Calculated properties

Task: estimate the HSE06 hybrid DFT result for ordered CsI0.25Br0.75 in Pm-3m, #221.
Answer: theoretical band gap 5.19 eV

Task: estimate the GGA-PBE result for Rb2Au3Tl intermetallic in Pmma, #51.
Answer: theoretical band gap 0.00 eV

Task: estimate the HSE06 hybrid DFT result for silicon disulfide in P21/c, #14.
Answer: theoretical band gap 3.97 eV

Q: What does GGA-PBE give for ilmenite cadmium titanate in R-3, #148?
A: The theoretical band gap is 2.96 eV.
Measurements on CdTiO3 (R-3) find a band gap of 4.0 eV (film, 151.04 nm, UV-Vis transmission).

Task: estimate the r²SCAN+U result for VMoF6 (vanadium molybdenum fluoride) in R-3, #148.
Answer: theoretical band gap 1.61 eV

Q: What does HSE06 hybrid DFT give for Rb2TlScF6 (rubidium thallium scandium fluoride) in F-43m, #216?
A: The theoretical band gap is 7.00 eV.

Q: What does r2SCAN meta-GGA give for CaNiC2 (calcium nickel carbide) in Cc, #9?
A: The theoretical band gap is 0.32 eV.

Task: estimate the HSE06 hybrid DFT result for thallium gallium telluride in I4/mcm, #140.
Answer: theoretical band gap 0.90 eV
As measured, it has a band gap of 0.84 eV (thermal gap from electrical transport).